{"compound": "Ta4Nb2C5", "space_group": "C2/m, no. 12", "method": "r²SCAN+SOC", "remark": "doubtful: it includes the strain energy of another functional's geometry", "ΔHf [eV/atom]": -0.75}
{"compound": "CuAl2-type Ta2Ni", "space_group": "I4/mcm, no. 140", "system": "substitutional Mg on the Ta site, 1/16 substitution", "method": "r2SCAN meta-GGA", "unit cell dimension a [Å]": 6.177, "cell parameter along the c axis [Å]": 4.860, "average bond length at the dopant site (15 nearest neighbors) [Å]": 2.995, "per-atom volume change ΔV/V0 [%]": -0.015}
{"compound": "HfNb2Ga2(100) surface", "space_group": "P4/mbm, no. 127", "system": "film 10.5 angstroms in thickness", "method": "r2SCAN meta-GGA", "density of states within about 0.2 eV of the Fermi energy [states/eV per atom]": 0.930}
{"compound": "SrPbPt2F12", "space_group": "R-3m, no. 166", "method": "DFT (PBEsol)", "ΔHf [eV/atom]": -2.06}
{"compound": "NbWMo3(100) surface", "space_group": "I4mm, no. 107", "system": "film 6.3 angstroms in thickness", "method": "DFT (PBEsol)", "work function [eV]": 4.07}
{"compound": "Ca3LaAl8", "space_group": "R3m", "system": "neutral Al vacancy (site 2 of 4), 48-atom cell", "method": "DFT (PBEsol)", "density of states within about 0.4 eV of the Fermi energy [states/eV per atom]": 0.534}
{"compound": "D022 VPt3", "space_group": "I4/mmm", "system": "Au substituting for Pt (site 1 of 2), 1 in 24", "method": "DFT (PBEsol)", "density of states within about 0.4 eV of the Fermi energy [states/eV per atom]": 0.894, "spin polarization around the Fermi energy [%]": 20.40, "total magnetic moment per cell [μ_B]": 4.381, "largest atomic spin magnetic moment [μ_B]": 0.671}
{"compound": "TiIrRhIn", "space_group": "I-4m2, no. 119", "system": "substitutional Sn on the In site, 1/8 substitution", "method": "r²SCAN+SOC", "energy of substitution [eV]": -0.03}
{"compound": "Zn3AlGa4", "space_group": "R-3m, no. 166", "method": "HISS", "calculated Eg [eV]": 0.00}
{"compound": "BaSnO3", "space_group": "R-3", "system": "(11-20) surface, 8.5 Å film", "measured": "bulk BaSnO3 (cubic perovskite, Pm-3m): smallest direct gap 3.57 eV (single crystal, 300 K, STEM-EELS)", "method": "HSE12", "calculated direct band gap [eV]": 4.403}
{"compound": "GaAl5P4As2", "space_group": "Cm, no. 8", "system": "substitutional Ge on the P site (site 4 of 4), 1/12 substitution", "method": "r2SCAN meta-GGA", "remark": "doubtful", "total magnetic moment per cell [μ_B]": 0.499, "largest atomic spin magnetic moment [μ_B]": 0.099}
{"compound": "BaZnSi", "space_group": "P63/mmc, no. 194", "method": "DFT (PBEsol)", "ΔHf [eV/atom]": -0.40}
{"compound": "In2PAs(110) surface", "space_group": "P4/mmm, no. 123", "system": "film 11.1 angstroms in thickness", "method": "r2SCAN meta-GGA", "work function [eV]": 4.77}
{"compound": "CuAl2-type FeGe2", "system": "substitutional As on the Ge site, 1/16 substitution", "method": "r2SCAN meta-GGA", "unit cell dimension a [Å]": 5.930, "cell parameter along the c axis [Å]": 4.930, "average bond length at the dopant site (15 nearest neighbors) [Å]": 2.926, "per-atom volume change ΔV/V0 [%]": 0.432}
{"compound": "Ag2Cu3", "system": "thin (101)-oriented layer, ca. 8 Å thick, outermost silver exchanged for titanium", "method": "HSE12", "calculated Eg [eV]": 0.00}
{"compound": "Hf2Nb2C3", "space_group": "P-1, no. 2", "system": "neutral Nb self-interstitial, pure-element reservoirs, 35-atom supercell", "method": "r²SCAN+SOC", "remark": "doubtful: it includes the strain energy of another functional's geometry", "defect formation enthalpy ΔHf [eV]": 6.55}
{"compound": "MnFeGa", "space_group": "I4mm", "method": "HSE06 hybrid DFT", "remark": "doubtful: it relaxed to a cell whose proportions differ from the given one's by over 8%", "density of states within about 0.4 eV of the Fermi energy [states/eV per atom]": 0.422, "spin polarization around the Fermi energy [%]": -51.04, "largest atomic spin magnetic moment [μ_B]": 4.058}
{"compound": "ZrCuGa", "space_group": "F-43m, no. 216", "method": "DFT-LDA", "density of states within about 0.4 eV of the Fermi energy [states/eV per atom]": 0.203}
{"compound": "NaBaCoH6", "space_group": "F-43m, no. 216", "system": "substitutional Ca on the Ba site, 1/4 substitution", "method": "r2SCAN meta-GGA", "unit cell dimension a [Å]": 7.419, "average bond length at the dopant site (12 nearest neighbors) [Å]": 2.499, "per-atom volume change ΔV/V0 [%]": -6.021}
{"compound": "KTlCdSiS4", "space_group": "I222", "method": "WC", "calculated Eg [eV]": 2.78}
{"compound": "Hf2ZnSi", "space_group": "P21/m", "method": "HSE06 hybrid DFT", "remark": "doubtful: it includes the strain energy of another functional's geometry", "ΔHf [eV/atom]": -0.57}
{"compound": "RbLiCdS2", "space_group": "C2/m", "system": "neutral Li vacancy, 30-atom cell", "method": "HSE06 hybrid DFT", "remark": "doubtful: a missing or small moment may come from starting with too little spin, or none", "calculated maximum gap around the Fermi energy [eV]": 2.858, "calculated energy separation between the highest filled and lowest empty states [eV]": 0.000}
{"compound": "Cd4ZnTe5", "space_group": "I-4, no. 82", "measured": "Cd0.8Zn0.2Te (alloy, F-43m): optical gap 1.57 eV (300 K, transmission cut-on energy, optical transmission)", "method": "N12-SX", "calculated Eg [eV]": 1.58}
{"compound": "Ta2Nb2MoSe10", "space_group": "R3m, no. 160", "system": "neutral Se vacancy (site 2 of 10), calculated in a cell of 45 atoms", "method": "HSE06+D3(BJ)", "density of states within about 0.4 eV of the Fermi energy [states/eV per atom]": 0.428}